First-principles data

r2SCAN+SOC predicts that a two-dimensional crystal of TiSTe (uniaxial strain ε$_{xx}$ = +3%, x ∥ shortest lattice vector) has an energy difference ΔE with respect to the unstrained lattice of 6.074 meV atom⁻¹ and a uniaxial stress as force per unit width (positive for tension) of 1.740 N/m.
In experiments on unstrained PbF2 (Fm-3m), the band gap is 5.84 eV (298 K, reflectance). DFT (PBEsol) predicts that PbF$_2$ (Fm$\bar{3}$m) (+1.5% isotropic strain within the (111) plane) has a calculated bandgap energy of 4.31 eV.
DFT (PBEsol) gives Sn$_3$N$_4$ (I$\bar{4}$3d) a volume of 14.6 Å³ per atom.
r2SCAN meta-GGA predicts that ordered Hf$_{1.5}$Zr$_{1.5}$N$_2$O$_3$ (Cm) (applied [001]–[100] shear of +0.75%) has a calculated E$_g$ (direct) of 3.384 eV.
r2SCAN meta-GGA gives PtNiSi$_2$ (Pmc2$_1$) (+1.2% axial strain in the [010] direction) a distance from Si to its farthest first-shell neighbor of 2.739 Å and a mean transverse normal strain of -0.373 %.
DFT (PBE) predicts that ordered W$_{0.5}$Mo$_{0.5}$C (P6$_3$/mmc) (+1.5% biaxial strain parallel to (0001), zero out-of-plane strain) has an electronic density of states near the Fermi level (within about 0.2 eV) of 0.309 states/eV per atom.
vdW-DF gives Li$_2$Mn$_3$NbO$_8$ (C2/m) an E$_f$ of -2.33 eV per atom.
DFT (PBEsol) gives TaNbCN (Pmm2) (+2.4% biaxial strain parallel to (010), zero out-of-plane strain) a lowest zone-center optical phonon frequency (negative if imaginary) of 153.3 cm^-1.
DFT (PBE) gives ordered Li$_3$OCl$_{0.5}$Br$_{0.5}$ (P4/mmm) a Voigt–Reuss–Hill shear modulus of 37.20 GPa, a Young's modulus (Voigt–Reuss–Hill average) of 89.90 GPa, a C11 of 88.99 GPa, a C12 of 33.03 GPa and a C13 of 32.34 GPa.
PET-OMat-S (machine-learned potential) predicts that LaNi$_2$ (Fd$\bar{3}$m) (fixed HfNi$_2$ cell) has a lowest zone-center optical phonon frequency (negative if imaginary) of 141.2 cm^-1.
In the lab, unstrained GaSe (hexagonal, P63/mmc) shows an electron mass of 1.6 m_e (along c). PBE+D3(BJ) predicts that β-GaSe (+1.2% isotropic strain within the (0001) plane) has an average electron effective mass of 0.09 m0.
Experimentally, LiNbO3 (R3c) has a static permittivity of 28 (single crystal, 298 K, component along modulating field). DFT (PBE) gives LiNbO3 (R3m) a low-frequency dielectric constant of 23.7.
B3LYP predicts that ordered MoS$_{0.5}$SeTe$_{0.5}$ (P3m1) (-0.75% axial strain in the [0001] direction) has a calculated E$_g$ (direct) of 1.617 eV.
PET-OMat-S (machine-learned potential) gives Ge3Si (P3m1) (+1.5% biaxial strain in the (0001) plane, other dimensions held) an energy difference ΔE with respect to the unstrained lattice of 5.123 meV atom⁻¹ and a mean biaxial stress (tension positive) of 2.308 GPa.
PBE+U gives ordered Hf$_{0.5}$Ti$_{0.5}$O (P$\bar{6}$) an electronic density of states near the Fermi level (within about 0.4 eV) of 0.135 states/eV per atom.
DFT (PBE) gives ordered Si$_{0.5}$Ge$_{0.375}$Sn$_{0.125}$ (P3m1) an electronic density of states near the Fermi level (within about 0.2 eV) of 0.063 states/eV per atom.